DFT results

* beta-PtO2 [Pnnm, no. 58], biaxially strained by +2.4% in the (001) plane: GW (G0W0@PBEsol) theoretical lowest direct bandgap 1.319 eV
* Nb2MoO6 [P42/mnm], -0.75% uniaxial strain along [001]: PBEsol theoretical E_gap 0.00 eV
* BiSbTe3 [P2/m], +3% uniaxial strain along [010], other dimensions held: PBE+D3(BJ) average nearest-neighbor distance ⟨dNN⟩ 3.052 Å, shortest center-to-vertex distance in the Te coordination polyhedron 2.991 Å, maximum distance from Te to its first-shell neighbors 3.238 Å
* alpha-LiAlO2 [R-3m]: PBEsol volume per atom 8.0 Å3/atom; vs lab value: LiAlO2 (P41212): volume = 10.43 Å³/atom (345 K, diffraction)
* rhombohedral Ga4InN5 [R-3m, no. 166]: PBEsol enthalpy of formation -0.05 eV/atom
* rhombohedral LiFe6Ge4 [R-3m, no. 166], biaxially strained by +1.5% in the (0001) plane: PBEsol (remark: doubtful) strain energy Es 6.109 meV atom⁻¹
* tetragonal SnF4 [I4/mmm, no. 139], at 2 GPa: optB88-vdW conduction-band effective mass 0.53 mₑ
* orthorhombic SnSiO4 [Cmmm, no. 65], biaxially strained by -1.5% in the (001) plane: PBE maximum distance from Sn to its first-shell neighbors 2.067 Å, out-of-plane strain ε⊥ for the (001) orientation 1.049 %
* monoclinic PbSi5Ge6 [Cm, no. 8]: MACE-MPA-0 (machine-learned potential) compression modulus 65 GPa
* orthorhombic VOF3 [Pnc2, no. 30]: PBEsol theoretical E_gap 2.15 eV
* trigonal SnCd2Se2Te [P3m1, no. 156]: PBEsol DOS within ~0.2 eV of EF 0.147 states/eV per atom
* SrIr2 [Fd-3m]: PBE lattice parameter a 7.752 Å, calculated density 13.46 g/cm^3, average nearest-neighbor distance ⟨dNN⟩ 2.898 Å; vs lab value: a = 7.7 Å (C15)
* cubic Ac2ZnHg [Fm-3m, no. 225]: PET-OMat-S (machine-learned potential) minimum optical phonon frequency ω_min at the Γ point (imaginary modes negative) 58.59 cm⁻¹
* orthorhombic NbRuIrCo [Pmmm, no. 47]: LAK volume per atom 14.4 Å3/atom
* δ′-NbN [P63/mmc, no. 194]: PBE lattice parameter a 2.983 Å, unit cell dimension c 5.570 Å, calculated density 8.272 g/cm^3, average nearest-neighbor distance ⟨dNN⟩ 2.215 Å; vs lab value: a = 2.968, c = 5.535 Å (δ (NbN II), hexagonal, X-ray powder diffraction); NbN (δ, cubic, B1 (rock-salt), Fm-3m): density = 8.47 g/cm³ (calculated from X-ray lattice constants)
* orthorhombic TaNbP2 [Pmm2, no. 25]: PBEsol DOS within ~0.2 eV of EF 0.182 states/eV per atom, average Fermi velocity 3.439 10⁵ m/s